Computed values

Within PBEsol, Ta3CN2 (Amm2) is found to have a volume of 11.5 Å³ per atom. Within PET-MAD-S 1.6 (machine-learned potential), orthorhombic NbW5 (Cmmm) (at 12 GPa) is found to have a volume of 15.4 Å³ per atom. BaSrTi2O6 (Cm) (+3% biaxial strain in the (001) plane) was studied in PBE, where its computed smallest direct gap equals 2.813 eV. Experimentally, BaSrTi2O6 (alloy, Pm-3m) has a smallest direct gap of 3.96 eV (film, optical transmittance). AuCuIn2Sn4 (P-3m1) (-1.6% biaxial strain in the (10-10) plane) was studied in r2SCAN, where its density of states within about 0.2 eV of the Fermi level equals 0.343 states/eV per atom, its energy relative to the unstrained cell equals 2.427 meV/atom and its mean in-plane stress, positive in tension equals -0.975 GPa. cubic aluminum nitride (AlN) (Fm-3m) was studied in PBEsol (remark: without LO-TO splitting), where its top optical phonon equals 478 cm⁻¹. Experiment gives AlN (F-43m) a highest zone-centre phonon of 646 cm⁻¹ (film, infrared spectroscopic ellipsometry). Within PBE, trigonal lanthanum scandate (LaScO3) (P3m1) (on the lattice of LaLuO3) is found to have a computed smallest direct gap of 3.568 eV. Experimentally, unstrained LaScO3 (Pnma) has a band gap of 6.0 eV (onset of optical conductivity). A sheet of H2ZnO2 (+2% biaxial strain in its plane) was studied in PBEsol, where its energy relative to the unstrained cell equals 3.622 meV/atom and its mean in-plane stress, positive in tension equals 1.761 N/m. RbCoF3 (Pm-3m) was studied in PBEsol, where its computed band gap equals 0.00 eV. rhombohedral ScAl3O6 (R-3) was studied in SevenNet-0 (machine-learned potential), where its bulk modulus equals 210 GPa. Within SevenNet-l3i5 (machine-learned potential), trigonal NiRhCo2 (P3m1) is found to have a shear modulus (Hill average) of 77.31 GPa, a Young's modulus (Hill average) of 208.2 GPa, an elastic constant C11 of 340.6 GPa, an elastic constant C12 of 204.6 GPa, an elastic constant C13 of 135.2 GPa and an elastic constant C33 of 402.5 GPa. Within PBE+D3(BJ), trigonal SnSeTe (P3m1) (+1% biaxial strain in the (0001) plane) is found to have a strain normal to the (0001) plane of -1.289 %. SnZrO3 (R3m) was studied in PBE+D3(BJ)-ATM, where its static permittivity equals 26.8. Within MACE-MPA-0 (machine-learned potential), orthorhombic ordered Ta0.5Nb0.5P (Pmm2) (+1% uniaxial strain along [010]) is found to have a volume of 15.6 Å³ per atom. tetragonal Zr3GeO8 (I-42m) (+2% uniaxial strain along [110], other dimensions held) was studied in PBE, where its mean distance to the nearest neighbour equals 1.969 Å, its shortest distance from O to its first shell of neighbours equals 1.799 Å and its longest distance from O to its first shell of neighbours equals 2.212 Å. Within PBE, tetragonal Ta3Ga2 (P4/mbm) (-1% biaxial strain in the (110) plane) is found to have a strain normal to the (110) plane of 0.771 %. Within rVV10, trigonal ordered WSe0.5Te1.5 (P3m1) is found to have a volume of 25.2 Å³ per atom. orthorhombic ordered Sn0.1Ge0.9 (Imm2) (at 2 GPa) was studied in PBEsol, where its longest distance from Sn to its first shell of neighbours equals 2.605 Å and its change in volume equals -2.860 %. orthorhombic W2CoPt (Pmm2) was studied in r2SCAN, where its volume equals 14.2 Å³ per atom. Within PBE, monoclinic ScCu4In3O8 (C2/m) (-1.6% biaxial strain in the (001) plane) is found to have a longest distance from Sc to its first shell of neighbours of 2.147 Å and a strain normal to the (001) plane of 1.749 %. monoclinic CoNi3Ge2Si2 (Pm) was studied in MS2, where its density of states within about 0.2 eV of the Fermi level equals 0.282 states/eV per atom. rhombohedral ordered Cd0.5Hg0.5S0.5Se0.5 (R3m) was studied in PET-OMat-S (machine-learned potential), where its energy of formation equals -0.38 eV per atom. Within PBE, orthorhombic NiCoF2Cl2 (Cmmm) (remark: doubtful: the gap is so narrow that the bands may be inverted) is found to have a hole mass (harmonic mean over directions) of 1.317 m_e. Within PBE+D3(BJ), wurtzite indium antimonide (+1.6% biaxial strain in the (0001) plane) is found to have an energy relative to the unstrained cell of 4.896 meV/atom and a mean in-plane stress, positive in tension of 1.361 GPa. Within PBEsol, Rb2CuCl4 (Cmce) (+1% biaxial strain in the (001) plane) is found to have a largest spin moment on one atom of 0.475 μB, an energy relative to the unstrained cell of 0.505 meV/atom and a mean in-plane stress, positive in tension of 0.376 GPa. cubic ordered Ta0.25Nb0.75 (Fm-3m) was studied in WC, where its volume equals 17.7 Å³ per atom. tetragonal Sr2PbTiO6 (I4/m) was studied in PBE, where its computed smallest direct gap equals 1.759 eV. Within PBE, tetragonal BaNi2AsSb (I4mm) is found to have a density of states within about 0.2 eV of the Fermi level of 0.701 states/eV per atom. Within HSE06, tetragonal Sr6CN2Te (P4/mmm) is found to have a computed band gap of 0.64 eV. hexagonal ordered Na0.75Li0.25S (P-6m2) (-3% uniaxial strain along [0001]) was studied in HSE06@PBE, where its computed smallest direct gap equals 2.372 eV. Within PET-MAD-S 1.6 (machine-learned potential), trigonal GeC5 (P3m1) is found to have an energy of formation of 0.76 eV per atom. Within LDA, cubic Rb2LiSbI6 (Fm-3m) is found to have a volume of 37.6 Å³ per atom. tetragonal NbPdGe (P4/nmm) (on the lattice of VPdGe) was studied in r2SCAN, where its mean distance to the nearest neighbour equals 2.482 Å and its mean distance from the Nb site to its 12 nearest neighbours equals 2.722 Å.